Compound	Space group	System	Functional	Remark	Volume per atom [A^3/atom]	measured
Mg₂ZnAl	P6₃/mmc	-	DFT-LDA	-	18.1	-
XeCl₄	I4/m	under 4 GPa pressure	r2SCAN+D3(BJ)	-	27.2	-
Nb₂FeNi₉	P4/mmm	-	MACE-MPA-0 (machine-learned potential)	-	12.1	-
Mn₂IrO₄	Imma	Imma ordering, 46% unlike pairs	GGA-PBEsol	not the ground state	10.9	-
AlP₂N₃	P3̄m1	-	r2SCAN+D3(BJ)	-	12.0	-
TiCoNi₂	P4/mmm	(001) biaxial strain, ε = +2%	mBEEF	-	11.5	-
AuHgGa₂	Cmcm	-	r²SCAN	-	19.7	-
ordered NbSe₀.₅S₀.₅	Cm	(001) biaxial strain, ε = +2%	PET-MAD-S 1.6 (machine-learned potential)	-	17.1	-
Zr₃Rh₂PdAlIn₂	Amm2	(001) biaxial strain, ε = -1%	HSE	-	18.2	-
MnPd₂PtNi₄	P4/mmm	-	GGA-PBEsol	-	12.4	-
In₇P₂As₄Sb	R3m	under 6 GPa pressure	r²SCAN	-	26.3	-
BaHfSb₂O₈	P3̄m1	-	MACE-MPA-0+D3(BJ) (machine-learned potential)	-	17.9	-
La3Si4Sn2	C2/m	-	r²SCAN	-	25.0	-
Sc₄TiCd₅	P4/mmm	(110) biaxial strain, ε = +1%	r²SCAN	doubtful	21.5	-
TiMnCrO₆	P312	-	SevenNet-l3i5 (machine-learned potential)	not the ground state	10.0	-
HfPd₂Cu	P4/mmm	-	PET-MAD-S 1.6 (machine-learned potential)	-	15.2	-
CSe	Pnma	at 1 GPa	r2SCAN+rVV10	-	23.5	-
ZrSi₃C₄	Amm2	-	r²SCAN	-	11.8	-
CO2	Pa-3	at 0.5 GPa	r2SCAN+D3(BJ)	-	13.1	CO2 (Pa-3) at ambient pressure: volume = 14.82 Å³/atom (150 K, diffraction)
NbW₄Mo₅	P4/mmm	-	r²SCAN	-	16.0	-
GaAlTe₃	Cmc2₁	-	MACE-MPA-0+D3(BJ) (machine-learned potential)	-	28.4	-
Mo₂RhNi	P4/mmm	-	r2SCAN+rVV10	-	13.6	-
Pt2Ti3Al5	P4/mmm	-	r²SCAN	-	15.4	-
Sc₄AgCu₂Zn	R3̄m	-	r2SCAN+SOC	-	18.1	-
RbAlSe₂O₈	P3̄m1	-	SevenNet-l3i5 (machine-learned potential)	-	16.9	-
ZrMoSi	Pnma	(001) biaxial strain, ε = +0.75%	PET-OMat-S (machine-learned potential)	-	17.1	-
Sn₂VS₃Te₃	P3m1	-	rev-vdW-DF2	-	25.2	-
TaZnIn₂	P4/mmm	-	r²SCAN	-	18.7	-
Ni3SbI3	Pm	-	r²SCAN	-	25.5	-
TaMnIr₂	Pmmm	(001) biaxial strain, ε = +1.5%	GGA-PBEsol	not the ground state	14.4	-
Mg₄IrPtAl₂	P6̄m2	(0001) biaxial strain, ε = +1%	r²SCAN	-	17.7	-
NaHg	Pm-3m	-	GGA-PBEsol	-	24.4	NaHg (Cmcm): volume = 25.26 Å³/atom (diffraction)